1. RuNbO4 in Cmmm, at 5 GPa: PET-OMat-S (machine-learned potential) volume 11.3 Å³/atom
2. CuSe in Pmmn, on the lattice of CuTe: rVV10 theoretical band gap 0.00 eV
3. Fe2CoNiB4 in Pm, +1.2% shear strain between [100] and [010]: GGA-PBEsol net magnetic moment 0.14 μB/atom
4. FeCoB in Ima2, +3% biaxial strain in the (001) plane: GGA-PBEsol density of states within about 0.2 eV of the Fermi level 0.738 states/eV per atom, spin polarisation near the Fermi level -27.38 %, largest spin moment on one atom 2.017 μB, energy relative to the unstrained cell 21.23 meV/atom, mean in-plane stress, positive in tension 12.93 GPa
5. Ba2ZrRuO6 in Fm-3m: GGA-PBE density of states within about 0.2 eV of the Fermi level 0.269 states/eV per atom, spin polarisation near the Fermi level -98.09 %, largest spin moment on one atom 1.392 μB
6. SiGe in C2/m, +1.5% biaxial strain in the (100) plane, other dimensions held: GFN1-xTB (tight binding) (remark: doubtful) mean electron effective mass 0.32 m_e
7. MnZnTe2 in Cm: GGA-PBEsol formation energy -0.15 eV/atom
8. Sr2CoTeO6 in I4/m: WC density of states within about 0.2 eV of the Fermi level 0.572 states/eV per atom, spin polarisation near the Fermi level -99.74 %, largest spin moment on one atom 2.512 μB; vs observed: Sr2CoTeO6 (P21/c): ordered moment = 2.15 μB (for Co, 2.9 K, neutron powder diffraction)
9. CsCl-type MnPd: r²SCAN (remark: not the ground state) density of states within about 0.2 eV of the Fermi level 0.473 states/eV per atom, mean Fermi velocity 7.086 10⁵ m/s, spin polarisation near the Fermi level -35.66 %, largest spin moment on one atom 4.155 μB; vs observed: MnPd (P4/mmm): ordered moment = 4.4 μB (for Mn, neutron diffraction)
10. Al3InN4 in I4/mmm, -1.2% uniaxial strain along [001]: GGA-PBEsol lattice constant a 4.281 Å, lattice constant c 8.283 Å, density 5.510 g/cm³, mean distance to the nearest neighbour 2.026 Å, shortest distance from In to its first shell of neighbours 2.140 Å, longest distance from In to its first shell of neighbours 2.214 Å
11. LaAgSb2 in P4/nmm, -1.2% biaxial strain in the (100) plane: GGA-PBEsol energy relative to the unstrained cell 2.887 meV/atom, mean in-plane stress, positive in tension -1.464 GPa
12. Au2AgCu in Fm-3m: r²SCAN (remark: doubtful: it includes the strain energy of another functional's geometry) formation energy 0.01 eV/atom
13. Ta2NbSi6 in C222, -1% biaxial strain in the (001) plane: GGA-PBE density of states at the Fermi level 0.366 states/eV per atom, energy relative to the unstrained cell 3.937 meV/atom, mean in-plane stress, positive in tension -4.283 GPa
14. In2AlBi3 in P3m1: GGA-PBEsol density 6.821 g/cm³, mean distance to the nearest neighbour 2.826 Å, lattice constant a 4.666 Å, lattice constant c 11.41 Å, mean distance from the Bi site to its first shell of neighbours 2.848 Å
15. AlGa3O6 in R3, +3% biaxial strain in the (0001) plane: GGA-PBE mean electron effective mass 0.23 m_e
16. CaMg4Sc in R3m: PBE+U volume 25.7 Å³/atom
17. VNbO4 in Cmmm: HSEsol largest spin moment on one atom 1.470 μB
18. Cu2PbZrTe4 in Pm: PET-OMat-S (machine-learned potential) lowest optical phonon at the zone centre (negative if imaginary) 38.34 cm⁻¹
19. Zr3SnS8 in Imm2, on the lattice of Mo3SnS8: optB86b-vdW density of states within about 0.4 eV of the Fermi level 0.298 states/eV per atom
20. Mg3Al in Pm-3m: r²SCAN density of states within about 0.2 eV of the Fermi level 0.379 states/eV per atom, mean Fermi velocity 10.29 10⁵ m/s
21. Na2TaNbO6 in R-3: r²SCAN lowest optical phonon at the zone centre (negative if imaginary) -127.6 cm⁻¹, mean electronic relative permittivity 5.117, long-wavelength refractive index (mean over directions) 2.262, birefringence (extraordinary less ordinary index) 0.020
22. Nb3AsP2 in Cm, +1.5% biaxial strain in the (001) plane: GGA-PBE volume 16.8 Å³/atom
23. SbB3N4 in Pmm2, on the lattice of AlB3N4: rev-vdW-DF2 density of states within about 0.2 eV of the Fermi level 0.353 states/eV per atom
24. Cd2Hg3S3Se2 in R3m: Stillinger-Weber (force field) bulk modulus 59 GPa
25. Ta6NbC7 in Immm, +1% biaxial strain in the (010) plane: r²SCAN longest distance from Ta to its first shell of neighbours 2.261 Å, strain normal to the (010) plane -0.298 %
26. Cd3In2GeO8 in Cm: GGA-PBE formation energy -1.31 eV/atom
27. RuAl2 in I4/mmm, -1.5% uniaxial strain along [100]: GGA-PBEsol energy relative to the unstrained cell 2.488 meV/atom, uniaxial stress, positive in tension -3.839 GPa
28. Sr2RuSnO6 in P4/mmm, at 4 GPa: SCAN (remark: not the ground state; doubtful) net magnetic moment 0.20 μB/atom
29. hexagonal MnTe: LDA (remark: doubtful) density of states within about 0.2 eV of the Fermi level 0.309 states/eV per atom
30. AgCuGa2Se4 in I-4, -0.75% uniaxial strain along [110]: GGA-PBEsol lattice constant c 11.22 Å, density 5.698 g/cm³, mean distance to the nearest neighbour 2.428 Å, shortest distance from Ga to its first shell of neighbours 2.425 Å, longest distance from Ga to its first shell of neighbours 2.441 Å, mean transverse strain 0.242 %
31. Pb2GeGa5 in P3m1, on the lattice of Sn2GeGa5: optB88-vdW (remark: doubtful) density of states within about 0.2 eV of the Fermi level 0.355 states/eV per atom
32. galena (PbS) in Fm-3m, at 1.5 GPa: GW (G0W0 from PBE) theoretical smallest direct gap 0.586 eV; vs observed: PbS (rocksalt, Fm-3m) at ambient pressure: smallest direct gap = 0.41 eV (300 K, direct)